According to DFT (PBEsol), MgZnHgTe3 in Imm2 has a volume of 31.8 Å³ per atom.
According to PBE+D3(BJ), TaPBr in P-3m1 has a volume of 19.0 Å³ per atom.
In experiments on unstrained AlY2Si2 (Immm), the volume is 20.17 Å³/atom (diffraction). At the PET-OMAD-S (machine-learned potential) level, AlY2Si2 in Immm (+1.5% uniaxial strain parallel to [010]) shows a volume of 20.0 Å³ per atom.
At the DFT (PBEsol) level, NbP in P63/mmc (wurtzite input cell) shows a volume of 18.9 Å³ per atom.
As measured, LaN (Fm-3m) has a volume of 18.62 Å³/atom (diffraction). At the r2SCAN meta-GGA level, rocksalt LaN shows a volume of 18.6 Å³ per atom.
At the optB88-vdW level, SiSSe in P3m1 shows a volume of 20.4 Å³ per atom.
According to PBE+D3(BJ), Si2CGe in P-4m2 ((001)-plane biaxial strain: +1%) has a volume of 15.1 Å³ per atom.
At the DFT (PBEsol) level, AlGa2N3 in R3 shows a volume of 11.1 Å³ per atom.
At the PBE+D3(BJ) level, ordered Zn2Sn0.5Si0.5O4 in F-43m shows a volume of 10.8 Å³ per atom.
According to DFT-LDA, PdCo3Fe4 in Im-3m has a volume of 11.3 Å³ per atom.
According to MACE-MPA-0 (machine-learned potential), AgLiBrI in R3m has a volume of 26.5 Å³ per atom.
At the PET-OMAD-S (machine-learned potential) level, Hf3CN2 in P2/m shows a volume of 11.6 Å³ per atom.
At the DFT (PBEsol) level, ordered MnP0.5As0.5 in Pmn21 ((001)-plane biaxial strain: +1.5%) shows a volume of 12.8 Å³ per atom.
According to MACE-MPA-0 (machine-learned potential), ZnCd5O6 in Amm2 has a volume of 15.3 Å³ per atom.
According to DFT (PBE), Ag4MnLi8 in Fmm2 has a volume of 16.9 Å³ per atom.
According to PET-MAD-S 1.6+D3(BJ) (machine-learned potential), Sn2TlAgAs4 in I-4 (at p = 3 GPa) has a volume of 26.8 Å³ per atom.